Calculated properties

Crystal & Space group & Functional & Remark & Highest zone-center phonon frequency [cm-1] & experiment \\
\hline
ferroelectric strontium bismuth niobate & - & PET-OMat, harmonic, on a structure that the potential relaxed and DFT didn't & without LO-TO splitting & 841 & - \\
KYbW2O8 & C2/c & RPBE & without LO-TO splitting & 891 & - \\
Ruddlesden-Popper Sr2TiO4 & I4/mmm & r2SCAN & without LO-TO splitting & 564 & highest zone-centre phonon = 578 cm⁻¹ (powder, Raman) \\
lead difluoride (PbF$_2$) & Fm-3m & rVV10 & without LO-TO splitting & 249 & highest zone-centre phonon = 257 cm⁻¹ (300 K, Raman scattering) \\